Simulation summary

formula & space group & system & theory & result & experimental value \\
\hline
hexagonal close-packed lithium & - & - & PBEsol & elastic constant C33 29.47 GPa; elastic constant C44 6.25 GPa; frequency of the highest optical mode at Γ in the computed cell 322.4 1/cm; isotropic Poisson ratio (VRH) 0.314; longitudinal sound velocity v_l (polycrystalline) 6.114 km s⁻¹; aggregate shear-wave velocity V_S 3.187 km s⁻¹ & Li (Im-3m): longitudinal speed of sound 5.48 km/s (polycrystal, 295 K, ultrasonic pulse-echo); Li (phase not stated): Poisson's ratio 0.359 (83 K); Li (β (bcc, A2), Im-3m): transverse speed of sound 2820 m/s \\
CdZnS2 (cadmium zinc sulfide) & P-4m2 & +1.2% biaxial strain in the (001) plane & PBEsol & elastic constant C33 85.56 GPa; elastic constant C44 34.03 GPa; elastic strain energy 0.998 meV atom⁻¹; ⟨σ_∥⟩ (tension positive) 0.763 GPa; isotropic Poisson ratio (VRH) 0.341; longitudinal sound velocity v_l (polycrystalline) 4.679 km s⁻¹ & - \\